Crystal, Space group, Case, experimental value, Functional, Remark, Result
V2Ba2Se2OF2, I4/mmm, "under uniaxial strain of +1.5% in the [100] direction, other dimensions fixed", -, r²SCAN, not the ground state, mean NN distance 2.502 Å; min. F–1NN distance 2.641 Å; maximum distance from F to its first-shell neighbors 3.053 Å
ordered Sr0.5Ca1.5Li, P4mm, -, -, PBEsol, -, basal-plane resistivity scaling figure of merit (ρ_0λ) 18.95 10⁻¹⁶ Ω m²; ρ × λ parallel to the c axis 16.10 10⁻¹⁶ Ω m²; isotropic Poisson ratio (VRH) 0.270; polycrystalline longitudinal elastic wave velocity v_l 4.031 km s⁻¹; transverse acoustic velocity v_T in polycrystalline form 2.264 km s⁻¹; Debye temperature (elastic) 227.4 K
RhYSe, F-43m, -, -, SCAN+rVV10, -, mean atomic volume 20 Å³/atom
Ti4GaAlN2, P-6m2, -, -, PET-MAD-S 1.6 (machine-learned potential), -, second-order elastic constant C44 136.0 GPa; isotropic Poisson ratio (VRH) 0.170; polycrystalline longitudinal elastic wave velocity v_l 7.691 km s⁻¹; transverse acoustic velocity v_T in polycrystalline form 4.848 km s⁻¹; Debye temperature (elastic) 674.8 K
MgLi2SiSe4, I-4, -, -, HSE06, -, minimum optical phonon frequency ω_min at the Γ point (imaginary modes negative) 71.41 cm-1
InAu6, P4/mmm, -, -, SOGGA, -, mean atomic volume 19 Å³/atom
PbNb2C, P63/mmc, -, -, HSE12, -, B_0 171 GPa
V2B3, Cmcm, (001) plane strained biaxially by +1%, unstrained V2B3 (Cmcm): volume 8.41 Å³/atom (diffraction), MACE-MPA-0 (machine-learned potential), -, mean atomic volume 8 Å³/atom